DFT results

We ran SevenNet-0 (machine-learned potential) on KAuC2 (space group No. 131) and found that its volume is 26.7 Å³ per atom.
We ran optPBE-vdW on Rb2LiZrOF5 (space group No. 107) and found that its volume is 15.8 Å³ per atom.
We ran r2SCAN+SOC on ScAgCuIn (space group No. 216) and found that its volume is 17.7 Å³ per atom.
When CdGe2I6 (space group C2/m) is calculated with r2SCAN+rVV10, the volume is 35.8 Å³ per atom.
We ran r2SCANh on SiC (space group No. 156) and found that its volume is 10.3 Å³ per atom. As measured, SiC (R3m) has a volume of 10.33 Å³/atom (diffraction).
We ran PET-MAD-S 1.6 (machine-learned potential) on CaMgAu2Sn (space group No. 22) and found that its volume is 22.8 Å³ per atom.
When ScZn2Ge (space group P4/mmm) is calculated with HSE, the volume is 16.7 Å³ per atom.
We ran MACE-MPA-0 (machine-learned potential) on ZrF4 (space group No. 43) (remark: doubtful: it relaxed to a cell whose proportions differ from the given one's by over 8%) and found that its volume is 17.2 Å³ per atom. Measurements on ZrF4 (P42/m) find a volume of 12.04 Å³/atom (293 K, diffraction).
We ran GGA-PBEsol on hexagonal GaP and found that its volume is 20.1 Å³ per atom. Measurements on GaP (F-43m) find a volume of 20.24 Å³/atom (diffraction).
We ran GGA-PBEsol on ZrAg2Au (space group No. 139) and found that its volume is 17.7 Å³ per atom.
When TiAl3 (space group No. 47) is calculated with r²SCAN, the volume is 16.0 Å³ per atom.
We ran HSE on YbNi4Cd (space group No. 216) ((111) biaxial strain, ε = -2%) and found that its volume is 13.9 Å³ per atom.
We ran r²SCAN on AuBiS2 (space group No. 166) ((0001) biaxial strain, ε = -1.5%) and found that its volume is 28.0 Å³ per atom.
When CdO (space group Fm-3m) (+1.6% biaxial strain in the (001) plane) is calculated with rev-vdW-DF2, the volume is 13.4 Å³ per atom. When unstrained CdO (Fm-3m) is measured, the volume is 12.94 Å³/atom (diffraction).
We ran HSE on Ta2Mo (space group No. 123) and found that its volume is 17.1 Å³ per atom.
We ran r²SCAN on ordered Ba0.25Sr0.75O (space group No. 221) (at p = 4 GPa) and found that its volume is 17.6 Å³ per atom.
When Ti3Cu2Zn (space group No. 123) is calculated with GGA-PBEsol, the volume is 14.3 Å³ per atom.
When Zr2Au3 (space group No. 129) is calculated with HSE12s, the volume is 19.1 Å³ per atom.
When Sc4PSe3 (space group Pm-3m) (+2% biaxial strain in the (111) plane) is calculated with WC, the volume is 19.6 Å³ per atom.
We ran r²SCAN on MgScIrRh (space group F-43m) and found that its volume is 15.6 Å³ per atom.
We ran LDA on Ta3Rh (space group No. 223) and found that its volume is 16.3 Å³ per atom.
We ran HISS+SOC on Ag2ZnBr4 (space group I-4) and found that its volume is 30.7 Å³ per atom.
We ran LDA on AgHg2Ga (space group No. 160) and found that its volume is 19.2 Å³ per atom.
When LiK3S2 (space group P-4m2) is calculated with r²SCAN, the volume is 29.9 Å³ per atom.
When BeO (space group No. 136) ((100) biaxial strain, ε = -1.2%) is calculated with Tersoff (force field), the volume is 7.8 Å³ per atom. As measured, unstrained BeO (P42/mnm) has a volume of 6.97 Å³/atom (diffraction).
We ran LDA on CdI2-type HfS2 and found that its volume is 20.7 Å³ per atom.
When α-LiAlO2 (space group R-3m) is calculated with r2SCAN+D4, the volume is 7.9 Å³ per atom. When LiAlO2 (P41212) is measured, the volume is 10.43 Å³/atom (345 K, diffraction).
We ran GGA-PBEsol on ordered Cs0.5RbK0.5S (space group No. 115) (+1.2% axial strain in the [100] direction) and found that its volume is 38.0 Å³ per atom.
We ran LDA on Mg2LaAs2 (space group No. 164) and found that its volume is 23.0 Å³ per atom.
When Sc3Pd2Mg3Si (space group No. 189) is calculated with HSE, the volume is 19.3 Å³ per atom.
When Zr2O (space group No. 58) is calculated with r2SCAN+SOC, the volume is 15.9 Å³ per atom.
We ran GGA-PBEsol on AlRhH6 (space group No. 166) and found that its volume is 6.6 Å³ per atom.